crystal  space group  case  measured  method  remark  result
B20 PtAl  P2$_1$3  -  -  MACE-MPA-0 (machine-learned potential)  -  volume 14.7 Å³/atom
ZrTi$_2$NiSi$_4$  Pm  -  -  LAK  doubtful: it includes the strain energy of another functional's geometry  energy of formation -0.50 eV/atom
FeTaO$_2$Se$_2$  P2/m  +1.5% strain along the [001] axis, no transverse cell relaxation  -  AM05  -  net moment 0.00 μB/atom
InAlN2  P3m1  -  -  PBEsol  -  volume 12.9 Å³/atom
W$_4$GeSi$_7$  Pm  +0.8% equibiaxial strain in (001)  -  MACE-MPA-0 (machine-learned potential)  -  volume 13.9 Å³/atom
Ga$_3$Al$_2$P$_2$Sb$_3$  Cm  at the lattice parameters of Ga$_3$Al$_2$As$_2$Sb$_3$  -  PBEsol  -  mean distance to the nearest neighbour 2.495 Å; mean distance from the P site to its 4 nearest neighbours 2.445 Å
CuAu-ordered Ga$_2$PAs  -  +0.8% equibiaxial strain in (001)  GaP0.5As0.5 (alloy, F-43m): smallest direct gap 2.04 eV (polycrystal, 1e+17 carriers per cm³, 300 K, electroreflectance)  HSE06@PBE  -  theoretical smallest direct gap 1.467 eV
In6PN5  P31m  -  -  PBEsol  without LO-TO splitting  top optical phonon 556 cm-1
CaFCl  P63/mmc  +0.75% uniaxial strain along [1-100]  unstrained CaFCl (P4/nmm): volume 17.23 Å³/atom (diffraction)  PBE  -  volume 18.7 Å³/atom
PdNi$_3$  Cmmm  +1% [001] uniaxial strain  -  PBE  -  volume 12.2 Å³/atom
MgGeO$_3$  C2/m  -  MgGeO3 (Pbca): optical gap 5.68 eV (polycrystal, 295 K, diffuse reflectance)  HSE06@PBE  -  theoretical smallest direct gap 4.449 eV
Cd$_2$Zn$_3$S$_3$Se$_2$  R3m  -  -  Stillinger-Weber (force field)  without LO-TO splitting  top optical phonon 446 cm-1
LuInTa$_2$O$_8$  P2  (001)-plane biaxial strain: +3%, cell clamped out of plane  -  r2SCAN  doubtful  hole mass (harmonic mean over directions) 1.872 m_e; energy relative to the unstrained cell 25.61 meV/atom
SnSi2C3  P3m1  -  -  PBE  -  theoretical band gap 0.74 eV
SnSi4Ge5  I-4  +1.6% uniaxial strain along [001], other dimensions held  -  GFN1-xTB (tight binding)  -  mean electron mass 0.29 m_e
Ru2CoAg  Pmmm  -  -  PBEsol  -  net moment 0.25 μB/atom
Hg$_3$ZnS$_3$Se  Pm  at the lattice parameters of Cd$_3$ZnS$_3$Se  -  r2SCAN  doubtful  theoretical band gap 0.29 eV
KNaZn$_2$F$_6$  Fm$\bar{3}$m  P = 9 GPa  -  PBE  -  lowest optical phonon at the zone centre (negative if imaginary) -133.2 cm⁻¹
VNbO$_4$  Cmmm  +1% equibiaxial strain in (100)  -  MACE-MPA-0 (machine-learned potential)  -  energy relative to the unstrained cell 2.729 meV/atom; mean in-plane stress, positive in tension 3.701 GPa
Ag2As2S3Te3  Cm  on the lattice of Ag2Sb2S3Te3  -  PBE  -  mean distance to the nearest neighbour 2.479 Å; mean distance from the As site to its first shell of neighbours 2.536 Å
Ga$_5$As$_3$Sb$_2$  Cm  -3.6% equibiaxial strain in (001)  GaAs0.6Sb0.4 (alloy, F-43m): band gap 0.95 eV (298 K, E0 transition; flash-evaporated films and bulk samples, optical measurement)  PBE0  doubtful: the step to a band edge, which was taken from another method's bands, may not hold here  theoretical smallest direct gap 1.660 eV
GaAlAsSb  P3m1  -0.8% [0001] uniaxial strain  -  PET-OMAD-S (machine-learned potential)  -  energy relative to the unstrained cell 0.536 meV/atom; uniaxial stress, positive in tension -0.843 GPa
PbGa$_2$O$_4$  Cc  +1.5% equibiaxial strain in (001)  -  GLLB-SC  doubtful  mean electron mass 0.85 m_e
MgZnSc$_4$O$_8$  F$\bar{4}$3m  +1.2% [001] uniaxial strain  -  GLLB-SC  -  mean electron mass 0.57 m_e